Computed values

ordered Sc3Al0.5Ga0.5N [Fm-3m, #225] | PET-OMat-S (machine-learned potential) | E_f -1.14 eV/atom
CaCuAl [P4/nmm, #129], on the lattice of CaPtAl | AM05 | theoretical energy band gap 0.00 eV
L12 PtAu3 | LAK | density of states within about 0.4 eV of the Fermi energy 0.397 states/eV per atom
K4CdAs2 [R-3m, #166] | PBEsol | volume 37.5 Å^3/atom [experiment: volume = 38.42 Å³/atom (diffraction)]
ordered Mg0.4Cd0.4Zn0.2Te [R3m, #160] | PBEsol | theoretical minimum vertical band gap 1.034 eV
wurtzite cadmium selenide, +0.8% biaxial strain in the (11-20) plane | B3PW91 | theoretical energy band gap 1.59 eV [experiment: unstrained CdSe (hexagonal, P63mc): band gap = 1.8 eV]
NbW2CN2 [Amm2] | PBEsol | room-temperature resistivity 25.7 μΩ·cm
orthorhombic lanthanum tantalate | PBEsol | lowest ω_opt(Γ) (< 0 if imaginary) 55.47 1/cm | mean electronic dielectric constant ε∞ 5.158 | directionally averaged long-wavelength refractive index 2.271 [experiment: LaTaO4 (monoclinic P21/c): electronic permittivity = 4.63 (ceramic, 300 K, infrared reflectivity fit)]
NaIn2GaI4 [P2/m, #10], +0.75% uniaxial strain along [001] | PBEsol (remark: without LO-TO splitting) | highest Γ-point phonon frequency 130 1/cm
NaBaSF [P4/nmm, #129], +1.2% uniaxial strain along [001] | PBEsol | static εr 12.0
MgZn7Ge4 [P-43m] | PET-OMAD-S (machine-learned potential) (remark: doubtful: the cell and its end members may not have kept one structure) | energy relative to the composition-weighted average of Mg2Ge and Zn2Ge in their Fm-3m forms 0.022 meV per atom
Ti3MoAl4 [C2, #5] | BEEF-vdW | volume 16.0 Å^3/atom
K2PbSe2O8 [R-3m, #166] | r²SCAN (remark: without LO-TO splitting) | highest Γ-point phonon frequency 897 1/cm
Ni4AuGa3 [P4/mmm] | HSE06 | density of states within about 0.2 eV of the Fermi energy 0.403 states/eV per atom
ε-indium monoselenide, at 4 GPa | r2SCAN+D3(BJ) (remark: without LO-TO splitting) | highest Γ-point phonon frequency 246 1/cm [experiment: InSe (P-6m2) at ambient pressure: highest zone-centre phonon = 226 cm⁻¹ (Raman scattering)]
AlBN2 [Pmc21, #26] | r2SCANh | theoretical energy band gap 5.51 eV